With PET-OMat-S (machine-learned potential), we obtain for Ru2Ni6SiGe3 [Pm] a volume of 12.4 Å³/atom.

Calculations on Mg3ZnN [Pm-3m] with DFT-HSE06 yield a volume of 15.6 Å³/atom.

Calculations on USSe [Pnma] with MACE-MPA-0 (machine-learned potential) yield a volume of 21.3 Å³/atom.

With MACE-MPA-0 (machine-learned potential), we obtain for strontium peroxide (SrO2) [Immm] a volume of 15.7 Å³/atom. In the lab, SrO2 (I4/mmm) shows a volume of 13.76 Å³/atom (diffraction).

With PET-MAD-S 1.6 (machine-learned potential), we obtain for La3Al2Ga2 [Immm] a volume of 26.6 Å³/atom.

Calculations on RuBiAs [P21/c] with DFT-PBEsol yield a volume of 20.8 Å³/atom.

With SevenNet-l3i5 (machine-learned potential), we obtain for CaCo2BP [I4mm] a volume of 13.6 Å³/atom.

Calculations on In3GaAs4 [Pm-3m] with DFT-HSE06 yield a volume of 22.0 Å³/atom.

With DFT-PBEsol, we obtain for Rh3Ni4 [I4/mmm] a volume of 11.9 Å³/atom.

Calculations on ZrSnPtSeS5 [Cm] with r2SCAN+rVV10 yield a volume of 22.1 Å³/atom.

With DFT-PBEsol, we obtain for Sr2SnS3 [C2/c] a volume of 26.1 Å³/atom.

With DFT-r2SCAN, we obtain for SrCa5Se6 [P-62m] a volume of 27.4 Å³/atom.

Calculations on Ag2RhAu [Cmmm] with DFT-HSE06 (remark: doubtful) yield a volume of 16.7 Å³/atom.

With DFT-r2SCAN, we obtain for MoW3Au8 [Imm2] a volume of 16.7 Å³/atom.

With rev-vdW-DF2, we obtain for Hf4SnS10 [C2/m] a volume of 22.3 Å³/atom.

With EAM (force field), we obtain for MgAg2Cu [Fm-3m] a volume of 17.4 Å³/atom.